Computed values

Q: What does PET-MAD-S 1.6 (machine-learned potential) give for InY₃N₄ (Pm-3m)?
A: The VRH shear modulus G is 114.5 GPa, the polycrystalline Young's modulus (Hill) is 276.8 GPa, the C11 is 309.7 GPa, the C12 is 82.51 GPa and the C44 is 115.1 GPa.

Task: estimate the SCAN result for CSi3 (P-3m1).
Answer: cell volume per atom 14.7 Å³/atom

Q: What does DFT (PBEsol) give for CoFe₄ (R-3m) (-2.4% biaxial strain in the (0001) plane) (remark: doubtful)?
A: The cell volume per atom is 9.5 Å³/atom.

Task: estimate the PBE+rVV10L result for TaZrSi₄ (F222) (remark: doubtful: it includes the strain energy of another functional's geometry).
Answer: E_form -0.54 eV per atom

Task: estimate the DFT (PBEsol) result for GaAlInScO₆ (R3) (-0.75% biaxial strain in the (0001) plane).
Answer: strain energy Es 1.678 meV/atom

Task: estimate the DFT (LDA) result for bct Sn (I4/mmm) (-2.4% uniaxial strain along [100]).
Answer: D(E) averaged from about 0.2 eV below to about 0.2 eV above EF 0.540 states/eV per atom and average Fermi velocity 15.09 10⁵ m/s

Q: What does SevenNet-0 (machine-learned potential) give for PbZrSr₂O₆ (P4mm) (remark: without LO-TO splitting)?
A: The top zone-centre optical mode is 702 cm-1.

Q: What does DFT (LDA) give for GeSn₃O₄ (P4mm) (on the lattice of CdSn3O4)?
A: The mh* (harmonic average over directions) is 1.442 m_0.

Q: What does DFT (PBE) give for BAlN₂ (P-4m2)?
A: The calculated minimum direct energy gap is 3.061 eV.

Q: What does DFT (PBEsol) give for TiZrHf₂S₈ (Pmm2) (at 4.5 GPa)?
A: The mh* (harmonic average over directions) is 0.309 m_0.

Task: estimate the DFT (PBEsol) result for PdNa₂C₂ (P-3m1).
Answer: calculated density 3.268 g cm⁻³, mean NN distance 1.952 Å, lattice constant a 4.453 Å, c lattice constant 5.220 Å and mean distance d_avg of the 12 nearest atoms from the Na site 3.038 Å
As measured, it has a = 4.464 Å (powder diffraction).

Task: estimate the DFT (r2SCAN) result for HgCs₂Se (Fm-3m).
Answer: VRH shear modulus G 8.03 GPa, polycrystalline Young's modulus (Hill) 20.57 GPa, C11 21.90 GPa, C12 12.55 GPa and C44 11.53 GPa

Q: What does PBE+D3 give for SiO₂ (P6₄22)?
A: The calculated energy gap is 5.96 eV.
Measurements on SiO2 (phase not stated) find a band gap of 9.0 eV (300 K).

Q: What does DFT (PBE) give for CsCl-type RuTi?
A: The E_form is -0.75 eV per atom.
Measurements on RuTi (Pm-3m) find a formation enthalpy of -154 kJ/mol (calorimetry).

Q: What does PBEsol+D3(BJ) give for trigonal Te (P3₁21) (+1% biaxial strain in the (0001) plane)?
A: The min. optical phonon freq. at Γ (imag. as negative) is 82.97 cm-1.

Q: What does DFT (PBEsol) give for cubic perovskite TiMgO₃?
A: The E_form is -2.63 eV per atom.
Experimentally, TiMgO3 (R-3) has a formation enthalpy of -1572.6 kJ/mol (298.15 K, solution calorimetry).

Q: What does HSE06@PBE give for Zn₃Na₂Te₄ (P-43m) (-0.5% biaxial strain in the (111) plane)?
A: The calculated minimum direct energy gap is 1.892 eV.

Task: estimate the DFT (PBE) result for GaCu₂ScO₄ (P-3m1).
Answer: calculated minimum direct energy gap 1.349 eV

Task: estimate the DFT (r2SCAN) result for VRuCN (P6₃mc).
Answer: E_form -0.19 eV per atom

Task: estimate the DFT (PBE) result for Al₂GaAs₃ (I-4m2) (-1% biaxial strain in the (001) plane) (remark: without LO-TO splitting).
Answer: top zone-centre optical mode 381 cm-1

Task: estimate the HSE06@PBE result for an atomically thin sheet of Mo₂ZrO₈.
Answer: calculated energy gap 5.09 eV

Q: What does DFT (PBEsol) give for Cd2SSe (P4/mmm)?
A: The cell volume per atom is 21.1 Å³/atom.

Q: What does DFT (LDA) give for 3C-SiC (F-43m) (+0.5% biaxial strain in the (111) plane)?
A: The cell volume per atom is 10.2 Å³/atom.
In the lab, unstrained SiC (F-43m) shows a volume of 10.35 Å³/atom (diffraction).

Q: What does DFT (PBEsol) give for HfZr3O8 (Pm)?
A: The cell volume per atom is 20.9 Å³/atom.

Task: estimate the optB88-vdW result for NiS (P63/mmc) (on the lattice of NiSe).
Answer: D(E) averaged from about 0.2 eV below to about 0.2 eV above EF 0.870 states/eV per atom, average Fermi velocity 2.972 10⁵ m/s and largest local magnetic moment (spin contribution) 0.000 μB
As measured, unstrained NiS (hexagonal, P63/mmc) has an ordered moment of 1.7 μB (for Ni, neutron diffraction).

Task: estimate the SevenNet-0 (machine-learned potential) result for SrCaGe₂O₆ (P4/mmm).
Answer: min. optical phonon freq. at Γ (imag. as negative) 55.03 cm-1

Q: What does PBEsol+U give for HfMgO₃ (P4mm)?
A: The conduction-band effective mass is 0.38 m_0.

Q: What does PET-OMat-S (machine-learned potential) give for AlNi₆Co (P4/mmm)?
A: The cell volume per atom is 11.0 Å³/atom.

Q: What does PET-OMAD-S (machine-learned potential) give for NbVLi₂O₆ (R-3) (remark: without LO-TO splitting)?
A: The top zone-centre optical mode is 855 cm-1.

Q: What does MACE-MPA-0 (machine-learned potential) give for Mn₄Se₃Te (Pmm2) (-1.2% uniaxial strain along [100])?
A: The cell volume per atom is 20.9 Å³/atom.

Q: What does DFT (PBE) give for Mg₇SeTe₆ (R-3m) (+2.4% biaxial strain in the (0001) plane)?
A: The ε⊥ (normal to the (0001) plane) is -1.457 %.

Q: What does DFT (r2SCAN) give for Cd₄SeTe₃ (P3m1) (+1% biaxial strain in the (0001) plane)?
A: The ε⊥ (normal to the (0001) plane) is -0.779 %.